DFT results

NaBaLaBr6 in P3 was studied in B3LYP, where its theoretical band gap equals 5.22 eV.

Within DFT-PBEsol, MgPb3Sn2S6 in P3m1 (on the lattice of MgPb3Sn2Se6) (remark: doubtful: two programs disagree under PBEsol) is found to have a theoretical band gap of 0.26 eV.

Within BEEF-vdW, tetragonal ordered Hf0.2Ti0.8N in I4/mmm, No. 139 (+1.5% uniaxial strain parallel to [110]) is found to have a theoretical band gap of 0.00 eV.

Within MVS, tetragonal osmium tetroxide in I-42m, No. 121 (P = 4 GPa) is found to have a theoretical band gap of 3.44 eV.

Within SOGGA, monoclinic Ni2Pt3Ti5Ge5 in C2, No. 5 is found to have a theoretical band gap of 0.69 eV.

Measurements on ZnCd2Se3 (alloy, P63mc) find a band gap of 1.99 eV (295 K, photoluminescence). trigonal ZnCd2Se3 in P3m1, No. 156 was studied in DFT (r2SCAN), where its theoretical band gap equals 1.09 eV.

trigonal PtSnTi2S8 in P3m1, No. 156 (biaxially strained by -0.8% in the (0001) plane) was studied in MN15 (remark: doubtful: the k-points may have missed a band edge, or a crossing of bands), where its theoretical band gap equals 2.56 eV.

EuRu2SiP in I4mm was studied in DFT-PBEsol, where its theoretical band gap equals 0.00 eV.

Within HSE12s, trigonal Al2Mn6O in P-3m1, No. 164 is found to have a theoretical band gap of 0.00 eV.

hexagonal AgMn4C2As in P-6m2, No. 187 was studied in hybrid DFT (HSE06), where its theoretical band gap equals 0.00 eV.

Na2HCl in P4/mmm was studied in hybrid DFT (HSE06), where its theoretical band gap equals 4.43 eV.

Within hybrid DFT (HSE06), tetragonal ZnPd3Y2Si4 in P-4m2, No. 115 is found to have a theoretical band gap of 0.00 eV.

ZrMnO4 in P21/c (at 6 GPa) was studied in hybrid DFT (HSE06), where its theoretical band gap equals 2.51 eV.

SrPb2SnTe3S in Pm (+1% uniaxial strain along [100]) was studied in HLE17, where its theoretical band gap equals 1.32 eV.

Within DFT (r2SCAN), MgCoAgIn in P-42m is found to have a theoretical band gap of 0.00 eV.

tetragonal Si5C3 in P-4m2, No. 115 was studied in hybrid DFT (HSE06), where its theoretical band gap equals 0.00 eV.